DFT results

Within r²SCAN+U+rVV10, tetragonal bismuth cobaltite is found to have a formation energy of -1.26 eV/atom.
uranium trioxide (UO₃) (space group P1̄, triclinic) was studied in r²SCAN+rVV10, where its formation energy equals -3.17 eV/atom. As measured, it has a formation enthalpy of -1217.2 kJ/mol (ε, 298.15 K, solution calorimetry).
Within r²SCAN+U+rVV10, GaH₃O₃ (space group Cc, monoclinic) is found to have a formation energy of -1.49 eV/atom. Experiment gives GaH3O3 (phase not stated) a formation enthalpy of -964.4 kJ/mol, or -1.428 eV/atom (298 K).
Within r2SCAN, B₂Fe₂ReW (space group Pmn2₁, orthorhombic) is found to have a formation energy of -0.25 eV/atom.
PbCl₂·2H₂O (space group P1, triclinic) was studied in r²SCAN+rVV10, where its formation energy equals -1.18 eV/atom.
S₂TeTm₂ (space group Immm, orthorhombic) was studied in r2SCAN, where its formation energy equals -2.03 eV/atom.
cadmium selenite (CdSeO₃) (space group Pnma, orthorhombic) was studied in r2SCAN, where its formation energy equals -1.12 eV/atom. Experiment gives CdSeO3 (β, γ) a formation enthalpy of -1.216 eV/atom (298 K, approximate, derived from dissolution enthalpy, acid solution calorimetry).
Within r²SCAN+rVV10, silver aluminum telluride (AgAlTe₂) (space group P4₁2₁2, tetragonal) is found to have a formation energy of -0.33 eV/atom.
F₈OV₅ (space group Immm, orthorhombic) was studied in r²SCAN+U, where its formation energy equals -2.81 eV/atom.
Within r²SCAN+U, Ba2CoNbO6 (space group Fm-3m) (no spin) is found to have a formation energy of -2.74 eV/atom.
Rh₃Zn (space group Pm3̄m, cubic) was studied in r2SCAN, where its formation energy equals -0.13 eV/atom.
CsMo₂Se₂ (space group P6̄m2, hexagonal) was studied in r2SCAN, where its formation energy equals -0.83 eV/atom.
BaSc(BO3)(CO3) (space group R3c) was studied in PBE, where its formation energy equals -2.64 eV/atom.
antifluorite magnesium silicide was studied in r2SCAN, where its formation energy equals -0.20 eV/atom. In the lab, Mg2Si (Fm-3m) shows a formation enthalpy of -67 kJ/mol.
cubic calcium metasilicate perovskite was studied in PBE, where its formation energy equals -2.77 eV/atom. In experiments on CaSiO3 (phase not stated), the formation enthalpy is -1634.9 kJ/mol (single crystal, 298 K).
Within r2SCAN, BaPb₂Tl (space group P4/mmm, tetragonal) is found to have a formation energy of -0.41 eV/atom.